* ordered W₀.₇₅Mo₀.₂₅O₃ [I4mm, tetragonal], -0.8% [001] uniaxial strain: GGA-PBEsol average volume per atom 13.9 Å³/atom
* LiSbO₂ [P3m1, trigonal], pressure: 1 GPa: DFT-LDA (remark: doubtful) average volume per atom 14.1 Å³/atom
* SnMoO₄F₂ [Pmmm, orthorhombic]: PET-MAD-S 1.6 (machine-learned potential) average volume per atom 15.1 Å³/atom
* CuCdGaO3 [P3m1]: AM05+U average volume per atom 11.0 Å³/atom
* LaSO [Cmce, orthorhombic], +0.75% [100] uniaxial strain: MACE-MPA-0 (machine-learned potential) average volume per atom 19.7 Å³/atom; vs lab value: unstrained LaSO (Cmce): volume = 19.43 Å³/atom (diffraction)
* AuBiH₄ [Cmmm, orthorhombic], pressure: 1.5 GPa: PBE+D3(BJ) (remark: doubtful) average volume per atom 12.1 Å³/atom
* Ti₃Co₃Ge₂Si [P6̄, hexagonal], pressure: 4 GPa: PET-OMAD-S (machine-learned potential) average volume per atom 12.7 Å³/atom
* FeS [P4/nmm]: PBE+D3(BJ) average volume per atom 15.6 Å³/atom; vs lab value: volume = 17.03 Å³/atom (298 K, diffraction)
* Cd₂ZnTe₃ [Imm2, orthorhombic]: Stillinger-Weber (force field) average volume per atom 32.0 Å³/atom
* KLaCo₂O₆ [P4/mmm, tetragonal]: MACE-MPA-0 (machine-learned potential) average volume per atom 11.5 Å³/atom
* Li2ScTa [Pmm2], +1.5% uniaxial strain along [100]: PET-MAD-S 1.6 (machine-learned potential) average volume per atom 19.0 Å³/atom
* Mg₂TlInH₆ [P4/mmm, tetragonal], ε_biax = +2.4% in the (100) plane: GGA-PBE average volume per atom 13.4 Å³/atom
* tausonite (SrTiO₃), ε_biax = -2% in the (001) plane: rigid-ion Morse (force field) average volume per atom 11.8 Å³/atom; vs lab value: unstrained SrTiO3 (Pm-3m): volume = 11.91 Å³/atom (diffraction)
* CuInSn2O6 [Pmm2]: MACE-MPA-0 (machine-learned potential) average volume per atom 14.6 Å³/atom
* anti-Ruddlesden-Popper Ca₄Sb₂O: MACE-MPA-0 (machine-learned potential) average volume per atom 26.3 Å³/atom; vs lab value: volume = 25.53 Å³/atom (diffraction)
* Sc3In2N5 [R-3m], at 4 GPa: PET-OMat-S (machine-learned potential) average volume per atom 11.9 Å³/atom
* RbAlO₂ [Fd3̄m, cubic], ε_biax = -0.8% in the (111) plane: PET-OMAD-S (machine-learned potential) average volume per atom 16.1 Å³/atom; vs lab value: unstrained RbAlO2 (Fd-3m): volume = 15.47 Å³/atom (diffraction)
* rock-salt BaSe: PET-OMat-S (machine-learned potential) average volume per atom 37.4 Å³/atom; vs lab value: volume = 35.94 Å³/atom (diffraction)
* WPtPd [Imm2, orthorhombic], ε_biax = -1.2% in the (001) plane: EAM (force field) average volume per atom 15.9 Å³/atom
* HgMgSeTe [R3m, rhombohedral]: MACE-MPA-0 (machine-learned potential) average volume per atom 25.9 Å³/atom
* CdHgZn₂S₄ [P3m1, trigonal], ε_biax = +2% in the (0001) plane: GGA-PBE average volume per atom 23.8 Å³/atom
* SnO₂ [I4̄2d, tetragonal]: GGA-PBEsol average volume per atom 22.0 Å³/atom; vs lab value: SnO2 (P42/mnm): volume = 11.91 Å³/atom (diffraction)
* GeGaInSe₄ [I4̄m2, tetragonal]: GGA-PBEsol average volume per atom 22.8 Å³/atom
* WMo2N3 [P-3m1], -0.8% biaxial strain in the (0001) plane: PET-MAD-S 1.6 (machine-learned potential) average volume per atom 9.9 Å³/atom
* TaSi₂ [P6/mmm, hexagonal]: GGA-PBEsol average volume per atom 14.5 Å³/atom; vs lab value: TaSi2 (P6422): volume = 14.47 Å³/atom (diffraction)
* ordered Hf₀.₅Ti₀.₅O₂ [P4̄m2, tetragonal]: SevenNet-l3i5 (machine-learned potential) average volume per atom 10.7 Å³/atom
* HfZrTiGeO8 [I-4], +1.5% uniaxial strain along [001]: GGA-PBEsol average volume per atom 10.6 Å³/atom
* CoNiCu [I4mm, tetragonal], +0.5% [110] uniaxial strain: PET-OMat-S (machine-learned potential) average volume per atom 11.2 Å³/atom
* Sc3AlN [Pm-3m]: r2SCAN meta-GGA average volume per atom 17.2 Å³/atom
* Yb [Fm3̄m, cubic]: r²SCAN+D3(BJ) average volume per atom 37.7 Å³/atom; vs lab value: Yb (P63/mmc): volume = 41.63 Å³/atom (diffraction)
* BaSrP4O12 [P2/m]: optB88-vdW average volume per atom 11.7 Å³/atom
* Hf3SnO8 [Pmm2], -2% uniaxial strain along [100]: GGA-PBE average volume per atom 11.4 Å³/atom